DFT results

* HgZnCdMgTe4 (Pmm2, No. 25), +2% axial strain in the [010] direction: PBEsol harmonic average of the effective mass of holes over crystal directions 0.166 m_e, elastic strain energy 1.637 meV atom⁻¹, longitudinal stress in uniaxial tension (+) or compression (−) 0.845 GPa
* Rh2CrMg (P4/mmm, No. 123): AM05 electronic DOS in a window of about ±0.2 eV centered on the Fermi energy 0.891 states/eV per atom, ⟨vF⟩ 2.143 10⁵ m/s, spin polarisation near the Fermi level 73.44 %, maximum site-projected spin moment 1.898 Bohr magnetons
* Cs2NbO3F (I4mm): vdW-DF2 formation energy from the elements -2.87 eV per atom
* kyanite (Al2SiO5) (P-1, No. 2), [010] axis strained by +3%, remaining dimensions unchanged: PBEsol (remark: doubtful: two programs disagree under PBEsol) elastic strain energy 8.323 meV atom⁻¹
* Li5PSe (P4/mmm, No. 123): HSE12 (remark: doubtful) harmonic average of the effective mass of holes over crystal directions 0.437 m_e
* Ga4NPAs2 (P3m1, No. 156), pressurized to 2 GPa: PBEsol volume 18.7 Å3/atom
* Pt6AgAu (P4/mmm), +3% biaxial strain in the (001) plane, other dimensions held: EAM (force field) elastic strain energy 39.04 meV atom⁻¹, mean biaxial stress (tension positive) 12.07 GPa
* wurtzite MgTe (P63mc), +3.6% shear strain between [1-100] and [11-20]: r2SCAN+rVV10 harmonic average of the effective mass of holes over crystal directions 0.581 m_e, elastic strain energy 1.691 meV atom⁻¹, shear stress 0.443 GPa
* Cu2Sb-type AlMnGe (P4/nmm, No. 129), +1% axial strain in the [100] direction: LDA electronic DOS in a window of about ±0.2 eV centered on the Fermi energy 0.622 states/eV per atom, spin polarisation near the Fermi level -21.39 %, maximum site-projected spin moment 2.115 Bohr magnetons [experiment: unstrained AlMnGe (P4/nmm): ordered moment = 1.4 μB (powder, for Mn, neutron diffraction)]
* A15-type V3Ge: WC electronic DOS in a window of about ±0.2 eV centered on the Fermi energy 1.550 states/eV per atom
* SnSb2Te4 (R-3m, No. 166), pressurized to 3 GPa: HSEsol calculated lowest direct bandgap 0.167 eV
* PtSrSi3 (I4mm, No. 107): r2SCAN theoretical density 6.581 g/cm³, mean nearest-neighbour (NN) spacing 2.594 Å, lattice constant a 4.324 Å, unit-cell parameter c 9.905 Å, avg. 1NN shell distance (Si site) 2.517 Å [experiment: a = 4.313 Å (X-ray powder diffraction)]
* CuCoO4 (Cmmm, No. 65): revTPSS calculated bandgap energy 0.00 eV
* NbInO4 (C2/c, No. 15): PBEsol absorption edge at α = 10 μm⁻¹ 3.515 eV, R at 589 nm 19.30 %, 589 nm refractive index 2.567, extinction coefficient κ (λ = 589 nm) 0.000, 193 nm refractive index 2.189, extinction coefficient κ (λ = 193 nm) 1.200
* Zn3Ag5 (Cmmm, No. 65): MACE-MPA-0 (machine-learned potential) lowest q = 0 optical phonon frequency ν_opt (minus sign if imaginary) 33.40 cm-1
* Li2PtCl6 (Fm-3m): HSE06 calculated lowest direct bandgap 3.124 eV
* BiAg3Se4 (Pmn2_1, No. 31): PET-OMat-S (machine-learned potential) formation energy from the elements -0.09 eV per atom
* Hf2VSeS5 (Cm, No. 8), pressurized to 1 GPa: TM electronic DOS in a window of about ±0.2 eV centered on the Fermi energy 0.380 states/eV per atom, spin polarisation near the Fermi level 91.37 %, maximum site-projected spin moment 1.174 Bohr magnetons
* C4H12Br4FeP (F-43m, No. 216): r2SCAN+D3(BJ) maximum site-projected spin moment 3.860 Bohr magnetons
* YCa2O3 (P-3m1, No. 164): TM volume 13.8 Å3/atom
* Al2Mg2Se5 (P-3m1, No. 164): HSE06+D3 effective mass of electrons 0.20 m_e
* Ru2Si3 (P-3m1, No. 164): RPA@r2SCAN formation energy from the elements -0.29 eV per atom
* VHf2TiO8 (C222, No. 21), biaxially strained by +2% in the (100) plane: PBEsol volume 12.6 Å3/atom
* Pd2Fe3Co2 (Cm), on the lattice of Mn2Fe3Co2: PBEsol calculated bandgap energy 0.00 eV